Calculated properties

Crystal & Symmetry & System & Theory & Remark & Calculated smallest direct gap [eV] & lab value \\
\hline
BaGaAlTe$_4$ & - & (100)-oriented slab, approximately 8 Å thick, indexed in the ordered unit cell, with Se on the outermost Te sites & TASK & - & 3.101 & - \\
MgCdZnS$_3$ & No. 186 & (10$\bar{1}$0) facet, 6.9 Å thin film & r²SCAN & - & 0.755 & - \\
Sn2PtSe6 & P-31m & sheet, 1 layer & optB88-vdW & - & 1.436 & - \\
scandium vanadate (ScVO$_4$) & No. 13 & (010) facet, 5.2 Å thin film & GGA-PBEsol & - & 2.834 & bulk ScVO4 (I41/amd): optical gap = 3.49 eV (77 K, lowest band of the luminescence excitation spectrum) \\
InGa$_3$AlSb$_5$ & No. 8 & (010) facet, 4.4 Å thin film & r²SCAN & - & 1.524 & - \\
copper aluminum diselenide (CuAlSe$_2$) & No. 84 & - & GGA-PBEsol & - & 2.698 & CuAlSe2 (chalcopyrite, I-42d): band gap = 2.65 eV (110 K) \\
SrP$_2$ & No. 14 & (001) facet, 8.9 Å thin film & DFT-LDA & doubtful: the cells may differ in a second way, such as a distortion that only some of them made, so their differences needn't come from the stated change & 0.374 & bulk SrP2 (P21/c): smallest direct gap = 1.5 eV (UV-vis spectroscopy) \\
ordered GaAs$_{0.5}$Sb$_{0.5}$ & No. 31 & - & HSE & - & 0.608 & GaAs0.5Sb0.5 (alloy, F-43m): band gap = 0.81 eV \\
ordered GaTe$_{0.5}$S$_{0.5}$ & No. 12 & two-dimensional crystal, 2L & MGGAC & - & 1.955 & - \\
PbCdSnS$_3$ & No. 156 & - & HSE & - & 0.933 & - \\
SnHgSe$_2$ & No. 160 & - & HSE06+D3(BJ) & - & 0.763 & - \\
ordered Si$_{1.5}$Ge$_{0.5}$C & No. 31 & (100) facet, 9.3 Å thin film & HSE & - & 0.964 & - \\
BaPdO$_3$ & No. 12 & (100) facet, 14.6 Å thin film & GGA-PBEsol & - & 1.653 & - \\
Li3LaAs2 & - & (10-10) film, about 11 Å thick, with Ag for the outermost Li & HSE & - & 0.760 & - \\
RaAg2SiSe4 & I222 & (010) surface, 10.9 Å film & HSE & - & 2.059 & - \\
Cu$_2$ZnSiO$_4$ & No. 12 & (010) facet, 5.6 Å thin film & r2SCAN+rVV10 & - & 1.599 & - \\